compound; symmetry; case; observed; method; remark; vacuum work function [eV]
Ge2LaMn2 (1 0 1) surface; I4/mmm, #139; film thickness 7.6 Å; -; PBEsol; -; 4.27
CoRh (1 0 0) surface; Pmmn, #59; film thickness 7.8 Å; -; LDA; -; 4.87
PdSi; -; (100) film, about 11 Å thick, with Al for the outermost Si; -; PBEsol; -; 4.29
hcp Ru; P63/mmc; (0001) surface, 12.9 Å film; work function = 5.4 eV ((0001) face); PBEsol; -; 5.29
Au3Cd2 (0 0 1) surface; C2/m, #12; film thickness 9.5 Å; -; PBEsol+D3(BJ); -; 4.50
Ag3Ge; P-6m2; (11-20) surface, 8.6 Å film; -; PBE; -; 4.08
gamma′-Ni3Al; Pm-3m; (111) surface, 8.1 Å film; -; PBEsol; -; 4.93
tin carbide (0 0 1) surface; Fm-3m, #225; film thickness 11.9 Å; -; PBEsol; -; 4.26
ThCr2Si2-type Co2ScSi2 (1 0 0) surface; -; film thickness 7.5 Å; -; PBEsol; -; 4.53
zirconium diboride; -; slab cut parallel to the (11-20) plane, thickness of about 8 Å, with substitution of the outermost Zr by Hf; -; r2SCAN; -; 4.33
WC-type tungsten mononitride (11-20) surface; -; film thickness 7.1 Å; WN (phase not stated): work function = 5 eV; r2SCAN; -; 4.56
AuZn (10-10) surface; P63/mmc, #194; film thickness 10.5 Å; -; PBEsol+D3(BJ); -; 4.27
B20 NiSi; P213; (001) surface, 4.5 Å film; NiSi (Pnma): work function = 4.82 eV; LDA; doubtful; 4.87
ScGe2SbSe5; P3m1; sheet, 2 layers; -; LDA; doubtful; 6.45
Ag3Pd (11-20) surface; P-6m2, #187; film thickness 8.4 Å; -; r2SCAN; -; 4.26
Ni2S2Tl; -; slab cut parallel to the (101) plane, thickness of about 7 Å, with substitution of the outermost S by Se; -; PBEsol; -; 4.42